Lattice constant c: theory against experiment

LaCo12B6 (R-3m)
- calculated, DFT (PBE): 7.445 Å
- calculated, DFT (PBEsol): 7.352 Å
- expt.: 7.498 Å (SrNi12B6 type, 300 K)
- expt.: 7.489 Å (SrNi12B6 type, 200 K)

UCuSb2 (P4/nmm)
- calculated, DFT (PBEsol): 9.299 Å
- expt.: 9.64 Å

DyCo4B4 (P42/nmc)
- calculated, DFT (PBE): 6.972 Å
- expt.: 7.014 Å (298 K)

D022 Mn3Ga (I4/mmm)
- calculated, DFT (PBEsol): 6.948 Å
- expt.: 7.113 Å (D0_22, polycrystal, annealed at 400 C, XRD Rietveld refinement)
- expt.: 7.1 Å (tetragonal)

Ni2In-type Cu2In
- calculated, DFT (PBEsol): 5.27 Å
- calculated, DFT (PBE): 5.373 Å
- calculated, DFT (r2SCAN): 5.297 Å
- expt.: 5.24 Å (NiAs type)
- expt.: 5.249 Å (Ni2In type)
- expt.: 5.233 Å (powder X-ray diffraction)

GdZnAsO (P4/nmm)
- calculated, DFT (PBEsol): 8.782 Å
- expt.: 8.894 Å (powder)
- expt.: 8.892 Å (single crystal, single-crystal X-ray diffraction)

rhombohedral CrCl3 (R-3)
- calculated, rev-vdW-DF2: 17.1 Å
- calculated, r²SCAN+rVV10: 17.15 Å
- calculated, rVV10: 17.17 Å
- expt.: 17.333 Å (rhombohedral layered, 225 K, hexagonal setting, single crystal diffraction)
- expt.: 17.26 Å (rhombohedral, powder, 100 K, hexagonal setting, neutron diffraction)

YRu4Sn6 (I-42m)
- calculated, DFT (r2SCAN): 9.801 Å
- expt.: 9.786 Å

K3Na3Nb8P5O35 (R32)
- calculated, DFT (PBEsol): 30.38 Å
- expt.: 30.204 Å (diffraction)

LaPtSb (P63mc)
- calculated, DFT (PBEsol): 8.167 Å
- calculated, DFT (r2SCAN): 8.438 Å
- expt.: 8.26 Å

CaPd5 (P6/mmm)
- calculated, DFT (LDA): 4.343 Å
- calculated, DFT (PBEsol): 4.385 Å
- calculated, DFT (PBE): 4.462 Å
- expt.: 4.224 Å (diffraction)

alpha-Ta5Si3 (I4/mcm)
- calculated, PBE0: 11.89 Å
- calculated, DFT (LDA): 11.73 Å
- calculated, DFT (PBEsol): 11.82 Å
- expt.: 11.849 Å (experimental value quoted from Parthé et al. 1955)
- expt.: 11.873 Å (T2, tetragonal)
- expt.: 5.06 Å (T1, tetragonal)